Computed values

At the r²SCANh level, AlAs<sub>2</sub>Cu (space group P-42<sub>1</sub>m, tetragonal) shows an E<sub>form</sub> of -0.2 eV atom⁻¹.

According to r²SCAN+rVV10, Mg3Sb2 (space group I-42d) has an atomic volume of 29 Å³ per atom. Experiment gives Mg3Sb2 (P-3m1) a volume of 26.18 Å³/atom (diffraction).

According to r2SCAN, BiCuVO5 (space group P212121) (remark: the magnetic order is undecided) has a largest atom-resolved magnetic moment of 0.66 μB, a magnetization of 0.11 T and an energy gain of the FM state over the most stable alternative spin configuration of 0.0 meV per magnetic atom.

At the HSE06 level, ZnCoS2 (space group P-4m2) shows a calculated minimum vertical gap between the valence and conduction bands of 3.19 eV.

At the r²SCAN+rVV10, from the Fermi surface level, Se<sub>4</sub>Y<sub>3</sub> (space group Cmmm, orthorhombic) shows an average Drude plasma frequency of 3.64 eV.

At the PBEsol level, the (001) face of CdCu<sub>5</sub>Se<sub>4</sub>Sn<sub>2</sub>Te<sub>4</sub> (space group P-42m, tetragonal) shows an E<sub>surf</sub> of 0.4 J m-2.

At the r²SCAN+U level, AgGaO<sub>12</sub>Pb<sub>2</sub>W<sub>2</sub>Zn<sub>2</sub> (space group Pm, monoclinic) shows a density ρ of 7.09 g/cm³ and a ΔE vs. competing phases of 145 meV per atom.

At the HSE06 level, SSb<sub>4</sub>Se<sub>5</sub> (space group R-3m, rhombohedral) shows a calculated E<sub>gap</sub> of 0.3 eV.

According to r2SCAN, CuOPbSe (space group P4/nmm, tetragonal) has an elastic shear modulus of 18 GPa and a Young's modulus of 45 GPa.

According to r²SCAN, at 300 K with vibrations, Cu<sub>3</sub>Ge (copper germanide) (space group I4/mmm, tetragonal) has a V(300 K) from r2SCAN with phonon contributions of 12.61 Å³ per atom.

At the PBE0 level, Ba<sub>4</sub>C<sub>3</sub>Ca<sub>2</sub>N<sub>8</sub>O<sub>12</sub>Si<sub>6</sub> (space group P-1, triclinic) shows an E<sub>form</sub> of -2.1 eV atom⁻¹.

At the r²SCAN+rVV10 level, the (11-20) face of Ga<sub>9</sub>Li<sub>2</sub>NaP<sub>12</sub>Sn<sub>3</sub> (space group P3m1, trigonal) shows a vacuum work function of 4.9 eV.